Simulation summary

## low cristobalite (SiO2)
PBE+D3(BJ) results
transverse speed of sound in a polycrystal: 3.996 km/s
elastic Debye temperature: 548.8 K
experiment: Debye temperature 475 K (cristobalite, low-temperature limit); SiO2 (amorphous): transverse speed of sound 3764 m/s (293 K)

## CsCl-type TlI in Pm-3m, no. 221
DFT (LDA) results
transverse speed of sound in a polycrystal: 1.198 km/s
elastic Debye temperature: 122.8 K
experiment: TlI (Cmcm): Debye temperature 103 K (polycrystal, calorimetric, specific heat at 1.7-20 K)

## Si-XII
MACE-MPA-0 (machine-learned potential) results
remark: doubtful: this method may have relaxed the cell to another structure than the given one
transverse speed of sound in a polycrystal: 4.439 km/s
elastic Debye temperature: 552.7 K
experiment: Si (Fd-3m): transverse speed of sound 5.34 km/s; Si (diamond, Fd-3m): Debye temperature 640 K (300 K)

## ordered Na0.5Li0.5S in P-3m1, no. 164
MACE-MPA-0+D3(BJ) (machine-learned potential) results
transverse speed of sound in a polycrystal: 2.316 km/s
elastic Debye temperature: 293.2 K

## Sc4YN5 in Immm, no. 71
DFT (r2SCAN) results
transverse speed of sound in a polycrystal: 5.757 km/s
elastic Debye temperature: 824.5 K

## TaW2Mo in C2/c
EAM (force field) results
transverse speed of sound in a polycrystal: 2.731 km/s
elastic Debye temperature: 358.5 K

## γ-TiAl in P4/mmm
DFT (PBE) results
transverse speed of sound in a polycrystal: 4.291 km/s
elastic Debye temperature: 559.8 K

## CuAu-I ordered In0.5Ga0.5As in P-4m2, no. 115
DFT (PBEsol) results
transverse speed of sound in a polycrystal: 2.434 km/s
elastic Debye temperature: 274.7 K

## rock-salt GaN
DFT (LDA) results
transverse speed of sound in a polycrystal: 4.671 km/s
elastic Debye temperature: 732.6 K
experiment: GaN (P63mc): transverse speed of sound 4.444 km/s (single crystal, average of measured single-crystal elastic constants); GaN (wurtzite, P63mc): Debye temperature 600 K

## wurtzite InSb in P63mc, no. 186
DFT (LDA) results
transverse speed of sound in a polycrystal: 1.935 km/s
elastic Debye temperature: 199.1 K
experiment: InSb (F-43m): transverse speed of sound 1.91 km/s (293 K), Debye temperature 205 K

## B1 AlN
DFT (r2SCAN) results
transverse speed of sound in a polycrystal: 7.661 km/s
elastic Debye temperature: 1244 K
experiment: AlN (wurtzite, P63mc): transverse speed of sound 6333 m/s, Debye temperature 950 K (0 K, calorimetric)

## Ga3AlIn2N6 in P31m, no. 157
DFT (PBEsol) results
transverse speed of sound in a polycrystal: 3.740 km/s
elastic Debye temperature: 535.3 K

## rock-salt MgSe in Fm-3m
vdW-DF-cx results
transverse speed of sound in a polycrystal: 3.366 km/s
elastic Debye temperature: 401.6 K

## CuPt-ordered Ga0.5Al0.5As
DFT (PBE) results
transverse speed of sound in a polycrystal: 3.049 km/s
elastic Debye temperature: 350.7 K

## Al3SbAs2 in I-4m2, no. 119
DFT (PBEsol) results
transverse speed of sound in a polycrystal: 2.987 km/s
elastic Debye temperature: 338.8 K

## ordered MgSn0.5Si0.5N2 in Ama2, no. 40
MACE-MPA-0 (machine-learned potential) results
transverse speed of sound in a polycrystal: 4.171 km/s
elastic Debye temperature: 593.7 K